DFT results

Calculations on BiTaO4 (space group Pnna) with vdW-DF-cx yield a V/N of 13.8 Å³/atom. In the lab, it shows a volume of 13.72 Å³/atom (diffraction).

With MS2, we obtain for Heusler Pd2HfAl (space group Fm-3m) a cell length a of 6.353 Å. As measured, it has a = 6.376 Å (polycrystal, powder XRD).

With HSE06+D3, we obtain for delta-NbNi₃ a ΔH_f of -0.27 eV/atom. In experiments on it, the formation enthalpy is -130 kJ/mol, or -0.33 eV per atom (give or take 0.049, by calorimetry).

Calculations on wurtzite gallium(III) nitride with r²SCAN+D3 (remark: the highest polar mode's) yield a long-wavelength transverse optical (TO) phonon frequency of 561 cm⁻¹. Experimentally, it has a zone-centre TO phonon of 555 cm⁻¹ (wurtzite, E1, Raman spectroscopy).

With MACE-MPA-0 (a learned potential that was trained on PBE), at its own relaxed structure and not DFT's, we obtain for Pd2Si (space group P-62m) a ΔH_f of -0.69 eV/atom. Experimentally, it has a formation enthalpy of -240 kJ/mol, or -0.828 eV/atom (298 K).

With r²SCANh, we obtain for orthorhombic La₄FeSb₂Se₁₀ (space group #57) a ΔH_f of -1.56 eV/atom.

Calculations on chalcopyrite silver thiogallate (space group #122) with MS2 (remark: without LO-TO splitting) yield a highest-frequency Γ mode without LO–TO splitting of 361 cm⁻¹. In experiments on AgGaS2 (I-42d), the highest zone-centre phonon is 368 cm⁻¹ (a transverse E mode).

Calculations on zinc-blende ZnSe with DFT-LDA yield an ε_inf of 7.52. Experimentally, it has an electronic permittivity of 6.1 (zincblende).

With vdW-DF3-opt2, we obtain for Laves phase CsBi₂ a longitudinal sound velocity of 2.41 km s⁻¹, a transverse sound velocity of 1.21 km s⁻¹ and a T_D of 120 K. In experiments on it, the Debye temperature is 123 K (single crystal, calorimetric, low-temperature specific heat).

Calculations on alpha-manganese arsenide with HSE06 hybrid DFT yield a spin magnetic moment of Mn of 4.19 Bohr magnetons and a spin magnetic moment of As of 0.27 Bohr magnetons. In experiments on it, the ordered moment is 3.3 μB (for Mn, 4 K, neutron diffraction) and the ordered moment is 0.23 μB (NiAs type, for As, magnitude only, polarized neutron diffraction).

With HSE06+D3, we obtain for rutile magnesium fluoride (space group #136) an ε_inf of 1.92. In the lab, it shows an electronic permittivity of 1.9 (rutile).

Calculations on B3 beryllium telluride with r²SCAN, Reuss's bound at 300 K yield a compression modulus of 57 GPa. Experiment gives it a bulk modulus of 66.8 GPa.

With B3LYP, we obtain for orthorhombic BiMg₂VO₆ (space group #62) a calculated direct band gap of 5.07 eV.

With PBE+D3, we obtain for zinc-blende indium(III) antimonide (space group #216) a compression modulus of 42 GPa. Measurements on it find a bulk modulus of 47 GPa (zincblende).

With revPBE+D3, we obtain for cubic lithium sulphide a calculated bandgap energy of 3.41 eV.

With HSE06 hybrid DFT, we obtain for orthorhombic CsGdCdSe₃ (space group #63) (remark: in its own antiferromagnetic order) a net spin moment of 0.00 μB/atom.

With BLYP, we obtain for hexagonal dinickel phosphide (Ni₂P) (space group #189) a V/N of 11.9 Å³/atom. When it is measured, the volume is 11.17 Å³/atom (diffraction).

Calculations on Ti2GaN (space group P63/mmc) with PBE+D3 yield a cell length a of 2.975 Å and a lattice parameter c of 13.181 Å. In the lab, Ti2GaN (P63/mmc) shows a = 3.004 Å (hexagonal).

With HSEsol, we obtain for hexagonal YCo₃B₂ (space group #191) a spin magnetic moment of Co of 1.06 Bohr magnetons.

Calculations on BGO (BGO) with PBE0 yield a calculated direct band gap of 5.76 eV. In experiments on it, the band gap is 4.1 eV (eulytite, 298 K, approximate value).

Calculations on antifluorite sodium sulphide with vdW-DF2 yield a cell length a of 6.585 Å. In the lab, Na2S (Fm-3m) shows a = 6.53 Å (fluorite, X-ray diffraction).

Calculations on tetragonal barium copper sulfur fluoride (BaCuSF) (space group #129) with r²SCAN+rVV10 yield a V/N of 18.7 Å³/atom.

Calculations on B2 HoRh with r2SCAN meta-GGA (remark: 4f moments left out) yield a net spin moment of 0.00 μB/atom.

Calculations on C15 ErPt₂ with optB86b-vdW yield a ΔH_f of -1.12 eV/atom. Experiment gives ErPt2 (Fd-3m) a formation enthalpy of -323.3 kJ/mol (powder, direct synthesis calorimetry).

Calculations on wurtzite cadmium selenide with HSE06+D3 yield a highest zone-centre mode frequency (LO/TO splitting included) of 215 cm⁻¹. In the lab, it shows a zone-centre LO phonon of 217 cm⁻¹ (wurtzite).

With GGA-PBEsol, we obtain for orthorhombic caesium chromate (Cs₂CrO₄) (space group #62) a V/N of 20.7 Å³/atom. Experimentally, it has a volume of 20.71 Å³/atom (diffraction).

With BEEF-vdW, with its ensemble's spread, we obtain for orthorhombic dicobalt silicide (Co₂Si) (space group #62) a ΔH_f of -0.39 eV/atom. Experiment gives it a formation enthalpy of -115 kJ/mol, or -0.399 eV/atom (298 K).

With RPBE, we obtain for rutile manganese difluoride an elastic stiffness constant C33 of 137 GPa, an elastic stiffness constant C44 of 24.5 GPa and an elastic stiffness constant C66 of 54.9 GPa. Measurements on it find a C33 of 165.3 GPa (295 K, average of earlier room-temperature measurements), a C44 of 32.01 GPa (single crystal, 200 K, ultrasonic velocity) and a C66 of 72.08 GPa (rutile, single crystal, 300 K, ultrasonic velocity).

Calculations on B2 YMg with revPBE+D3 yield an elastic stiffness constant C33 of 53.6 GPa, an elastic stiffness constant C44 of 42.9 GPa and an elastic stiffness constant C66 of 42.9 GPa. Experimentally, it has a C44 of 39 GPa.

With RPBE, we obtain for Mn2Mo3O8 (space group P63mc) a cell length a of 5.863 Å and a lattice parameter c of 10.423 Å. Experiment gives it a = 5.795, c = 10.265 Å (12 K, X-ray powder diffraction).

With r²SCAN+D3, we obtain for cubic lanthanum dihydride a cell length a of 5.638 Å. In the lab, it shows a = 5.646 Å (diffraction).

Calculations on monoclinic potassium hydroxide (KOH) (space group #14) with PET-MAD (a learned potential that was trained on r²SCAN), at its own relaxed structure and not DFT's yield a ΔH_f of -1.45 eV/atom. In experiments on KOH (P21/m), the formation enthalpy is -424.7 kJ/mol (298 K).